DFT results

| compound | space group | case | method | remark | result | experiment |
|---|---|---|---|---|---|---|
| Tl2HfTe3 | P21/m | - | r²SCAN | - | volume 34.2 Å³ per atom | - |
| GaPr3O6 | No. 36 | - | HSE06 with spin-orbit coupling where it matters, over all directions | without spin-orbit coupling | mean electron mass 0.49 electron masses | - |
| Cr3RbO8(001) slab | No. 12 | - | HSE06, as a correction to r2SCAN+rVV10 | - | ionisation energy by HSE06 5.73 eV; electron affinity by HSE06 at the most stable face 2.65 eV | - |
| Cu2Pt3Sr(0001) slab | No. 191 | sites: 1 | RPA, on RPBE's structures | - | adsorption energy of H in the RPA -0.73 eV | - |
| corundum-type Cr2O3 | - | - | r²SCAN | - | calculated least direct gap 2.63 eV | Cr2O3 (corundum, R-3c): smallest direct gap 3.2 eV (film, 300 K, UV-Vis-IR absorption) |
| BaPbGeO4 | P212121 | (010) surface | HSE06, as a correction to r2SCAN | about 0.8 eV less on a face of like energy | electron affinity by HSE06 2.25 eV; ionisation energy by HSE06 at the most stable face 7.02 eV | - |
| Bi4SiSe7 | P-3m1 | interstitial Cu | the study of a defect (r2SCAN+rVV10, against HSE06's band edges) | - | defect's formation energy in mid-gap, under the growth that favours it -0.28 eV; interstitial's formation energy in mid-gap, from its element -0.34 eV | - |
| Be2SnGeP4 | I-4 | - | derived from a search for surface states (r2SCAN) | may differ on a face or cut of like energy | share of the crystal's semilocal gap that the face keeps 52 % | - |
| HfGeSe | No. 129 | - | r²SCAN | - | energy of formation -1.04 eV per atom | - |
| Ti2CoSi2 | C2/m | - | r²SCAN | - | volume 13.8 Å³ per atom | - |
| SnRh3B(001) slab | No. 127 | - | r²SCAN | - | surface energy 1.66 J/m² | - |
| VHf16Sc7N16 | No. 69 | - | r²SCAN | - | density 10.31 g/cm³; energy above competing phases 157 meV/atom; cohesive energy 6.83 eV/atom; states at Fermi level 0.41 per eV per atom | - |
| Mn3Fe9Rh | P1 | - | r²SCAN | - | energy of the cheapest swap of two unlike atoms -0.81 eV | - |
| Fe8Ga | I4/mmm | - | r²SCAN | - | largest atomic moment 2.78 μB; magnetisation 2.26 T; size of the spin polarisation at Fermi level 40 %; lead of parallel spins over the best other order 218 meV per magnetic atom | - |
| H-type La2Si2O7 | - | - | r²SCAN | - | bulk modulus 89 GPa | - |
| CdDy4 | No. 139 | - | r²SCAN | 4f levels left out | calculated band gap 0.00 eV | - |
| NiIr7 | Fm-3m | - | r²SCAN | - | largest atomic moment 1.15 μB; magnetisation 0.27 T; size of the spin polarisation at Fermi level 12 %; lead of parallel spins over the best other order 200 meV per magnetic atom | - |
| Pb2GeTeSe2(11-20) slab | No. 156 | - | the study of adsorption in HSE06+D4 (starting from r2SCAN+rVV10's structures) | - | adsorption energy of O by HSE06+D4 1.21 eV; adsorption energy of S by HSE06+D4 0.01 eV; adsorption energy of O less that of S by HSE06+D4 1.203 eV | - |
| α-NbO2 | I41/a | - | r2SCAN+rVV10 | - | net moment 0.00 μB per atom | - |
| Tl3AgBa | No. 107 | - | r²SCAN | - | energy of formation -0.30 eV per atom | - |
| CaSb4Te7 | No. 164 | - | r2SCAN+rVV10 | - | bulk modulus 32 GPa | - |
| Fe13Tc3(131) slab | No. 38 | - | r²SCAN | - | surface energy 2.72 J/m² | - |
| Mg2BiO4(331) slab | No. 227 | - | r²SCAN | - | surface energy 1.07 J/m² | - |
| L21 TiRu2Ge(331) slab | - | - | r²SCAN | - | surface energy 2.74 J/m² | - |
| In2CuAsS2 | No. 119 | Al_i | the study of a defect (r2SCAN, against HSE06's band edges) | - | defect's formation energy in mid-gap, under the growth that favours it 2.42 eV | - |
| CdLiCsTe2 | No. 119 | - | HSE | - | calculated band gap 2.38 eV | - |
| spinel CdIn2O4 | Fd-3m | - | r²SCAN | - | energy of formation -1.70 eV per atom | - |
| Sc6GeTe5 | C2/m | (131) surface | r²SCAN | - | work function 3.43 eV | - |
| SnBa3N | No. 123 | - | r²SCAN | - | energy of formation -0.68 eV per atom | - |
| Ta8Zn7HgO28 | No. 5 | - | r2SCANh | - | calculated least direct gap 4.32 eV; calculated band gap with spin-orbit coupling 4.30 eV; density 7.10 g/cm³; energy above competing phases 102 meV/atom | - |
| SnCa17Sr9O27 | No. 160 | - | r²SCAN | - | density 4.15 g/cm³; energy above competing phases 57 meV/atom; cohesive energy 5.46 eV/atom | - |
| rhombohedral LaGaO3 | R-3c | neutral Ga vacancy | r²SCAN | - | change of the net moment by a vacancy 1 μB | - |